DFT results

r2SCAN+D3(BJ) run on C30H36Br2N2S4 (space group P-1) finished: mean atomic volume = 10.5 Å^3/atom
r2SCAN+D3(BJ) run on anti-CdCl2-type Cs2O (space group R-3m), +3% biaxial strain in the (0001) plane (remark: doubtful: it relaxed to a cell whose proportions differ from the given one's by over 8%) finished: mean atomic volume = 33.6 Å^3/atom [observed: unstrained Cs2O (R-3m): volume 33.10 Å³/atom (diffraction)]
DFT-PBEsol run on MnO₃Pt (space group R3̄, rhombohedral) finished: mean atomic volume = 11.1 Å^3/atom
DFT-PBEsol run on MoNiSi₃Ti (space group Amm2, orthorhombic) finished: mean atomic volume = 13.4 Å^3/atom
DFT-r2SCAN run on BeSb₂Si (space group Aem2, orthorhombic) finished: mean atomic volume = 24.7 Å^3/atom
DFT-r2SCAN run on CuPtSn₆ (space group R3̄, rhombohedral) finished: mean atomic volume = 24.0 Å^3/atom
r2SCAN+D3(BJ) run on tetracyanoethylene (space group P2₁/c, monoclinic), +1.6% biaxial strain in the (010) plane finished: mean atomic volume = 15.1 Å^3/atom
DFT-r2SCAN run on N₇Nb₂Ti₃V₂ (space group R3m, rhombohedral), at 20 GPa finished: mean atomic volume = 9.1 Å^3/atom